First-principles data

Calculations on the (11-21) ZrNiSn surface (P-62m) (no spin) with r2SCAN meta-GGA yield a surface energy σ of 1.3 J/m^2.

With r2SCAN meta-GGA, we obtain for KCuGeP2 (I-4m2) a magnetization M of 0.0 μ_B/atom.

With r2SCAN meta-GGA, we obtain for Ti2Mo2SnC3 (P6_3/mmc) an atomic volume of 12 Å³/atom.

Calculations on SmMnSi2 (Cmcm) with r2SCAN meta-GGA (remark: 4f moments left out) yield a magnetization M of 0.0 μ_B/atom. As measured, it has a saturation moment per atom of 0.475 μB (powder, 4.2 K, magnetisation extrapolated to infinite field).

With r2SCAN meta-GGA, we obtain for LiMo2O6 (P4_2/mnm) a calculated bandgap of 0.0 eV.

Calculations on YGa3Te6 (P-31c) with r2SCAN+rVV10 yield a magnetization M of 0.0 μ_B/atom.

Calculations on NaNb9W4S2 (P4/mmm) with r2SCAN meta-GGA yield an enthalpy of formation of -0.3 eV atom⁻¹.

Calculations on CaPtSiO5 (Pbam) with HSE06 hybrid DFT yield a calculated smallest direct gap of 3.28 eV.

Calculations on TbCuTeS (P21/c) with HSE06 hybrid DFT yield an atomic volume of 22 Å³/atom.

With r2SCAN+rVV10, we obtain for the (010) surface of BaHf2SnS6 (Pmc21) a surface energy σ of 0.2 J/m^2.

With BEEF-vdW against the same mixture relaxed again, we obtain for NdFeSi (P4/nmm) (compare: mixture) a formation energy from competing phases (BEEF-vdW) of -20 meV/atom.

With r2SCAN+rVV10, we obtain for the (021) alpha-PbO2-type GeO2 surface (remark: about 0.6 eV less on a face of like energy) a semilocal EA of 5.91 eV and a semilocal ionization energy of 8.80 eV.